First-principles data

formula; symmetry; case; functional; remark; highest Γ-point phonon frequency [1/cm]; experiment
ZnO; F-43m; -1% biaxial strain in the (111) plane; GGA-PBE; without LO-TO splitting; 372; unstrained ZnO (P63mc): highest zone-centre phonon 551.7 cm⁻¹ (single crystal, 10 K, inelastic neutron scattering)
SiGe; R3m; -0.5% biaxial strain in the (0001) plane; GFN1-xTB (tight binding); without LO-TO splitting; 418; Si0.5Ge0.5 (diamond-type random alloy, Fd-3m): highest zone-centre phonon 490 cm⁻¹ (film, 300 K, Raman scattering)
N3Sc2Y; P-3m1; -; GGA-PBEsol; without LO-TO splitting; 616; -
TaNbTe8; P422; -; GGA-PBE; without LO-TO splitting; 208; -
GaIn2P3; I-4m2; -3% (110) biaxial strain; PET-MAD-S 1.6 (machine-learned potential); without LO-TO splitting; 351; -
BaCaO6Ti2; P4mm; using the BaSrTi2O6 cell parameters; GGA-PBE; without LO-TO splitting; 814; -
PtAgNiAl; Pmmm; -; PET-OMat-S (machine-learned potential); without LO-TO splitting; 254; -
AlGaInP3; Imm2; -; PET-OMAD-S (machine-learned potential); without LO-TO splitting; 422; -
P3Zn4; R-3m; -; DFT-LDA; without LO-TO splitting; 237; -
Bi2Pd3Te2; R-3m; -; GGA-PBEsol; without LO-TO splitting; 215; -
Na4LiBr5; I4/mmm; -0.5% uniaxial strain along [001]; GGA-PBE; without LO-TO splitting; 234; -
AlCMoTi; P-3m1; under an applied pressure of 6 GPa; GGA-PBEsol; without LO-TO splitting; 688; -